DFT results

zinc-blende GaP (F-43m) by DFT (PBE) -> V/N 20.8 Å³ per atom; vs experiment: volume 20.24 Å³/atom (diffraction)
Ga₂O₃, (100) slab, around 12 angstroms thick, outermost gallium swapped out for indium by RPBE -> electron affinity (EA) 4.49 eV
TiWCN (P3m1) by DFT (PBEsol) -> a 2.887 Å, c-axis lattice parameter 5.556 Å
HfSeTe (No. 187), Sb dopant on a Hf site (Sb(Hf)) (next to 6 Se), -0.5% equibiaxial strain parallel to (0001), Sb doping level 12.5% by rev-vdW-DF2 -> a 3.724 Å, c-axis lattice parameter 13.49 Å, mean dopant–neighbour distance over the 6 closest atoms 2.856 Å, atomic volume change ΔΩ/Ω0 -0.451 %
SrHfC₃N₆ (No. 146), La dopant on a Sr site (La(Sr)), sublattice concentration 1/4 by DFT (PBEsol) -> a 6.441 Å, c-axis lattice parameter 14.71 Å, mean dopant–neighbour distance over the 6 closest atoms 2.537 Å, atomic volume change ΔΩ/Ω0 0.455 %
BaCuGaP₂ (No. 119), (100) face, d_slab = 5.9 Å by DFT (PBE) -> calculated Eg 0.00 eV
Mg₂SnGeO₆ (No. 146) by DFT (r2SCAN) -> calculated widest band gap in the vicinity of the Fermi level 4.020 eV, calculated energy gap between occupied and unoccupied states 4.020 eV
W₂Mo₅ (No. 12) by DFT (PBE) -> mean density of states in a window of roughly ±0.4 eV centred on EF 0.591 states/eV per atom
layered LiCoO2 (R-3m), neutral H interstitial, under +2% of biaxial strain in the (0001) plane, 28-atom cell, from the pure elements by DFT (r2SCAN) (remark: doubtful: it includes the strain energy of another functional's geometry) -> formation energy E_f 1.56 eV
TaSi₄C₅ (No. 156), B dopant on a C site (B(C)) (site 3 of 5), sublattice concentration 1/20 by DFT (r2SCAN) -> a 3.144 Å, c-axis lattice parameter 13.10 Å, mean dopant–neighbour distance over the 4 closest atoms 2.043 Å, atomic volume change ΔΩ/Ω0 0.579 %
gamma-TiCu, (100) face, d_slab = 9.4 Å by DFT (PBE) -> mean density of states in a window of roughly ±0.2 eV centred on EF 0.873 states/eV per atom
ZrNb₃C₄ (No. 166), P dopant on a C site (P(C)) (next to 3 Nb and 3 Zr), 6.25% P doping by LAK -> mean density of states in a window of roughly ±0.4 eV centred on EF 0.289 states/eV per atom